Calculated properties

According to rev-vdW-DF2, orthorhombic Ba2YCu3O7 (yttrium barium copper oxide) (Pmmm, no. 47) has a longitudinal speed of sound of 5.62 km/s, a transverse speed of sound of 3.05 km/s and a Debye temperature of 425 K. When it is measured, the longitudinal speed of sound is 4.2 km/s (ceramic, 300 K), the transverse speed of sound is 2.6 km/s (ceramic, 300 K) and the Debye temperature is 410 K (Y-123, calorimetric, from C/T fit for T^2 = 40-100 K2, low-temperature specific heat).
According to HSE06, cubic GaMo4S8 has a volume of 17.8 Å³ per atom. In the lab, GaMo4S8 (F-43m) shows a volume of 17.77 Å³/atom (diffraction).
According to HSEsol, monoclinic KEuGeS4 (P2_1, no. 4) has an energy of formation of -1.23 eV per atom.
According to HSEsol, rhombohedral Th3N4 (thorium(IV) nitride) (R-3m, no. 166) has a lattice constant a of 3.841 Å and a lattice constant c of 27.068 Å. In experiments on it, a = 3.87, c = 27.39 Å (hexagonal).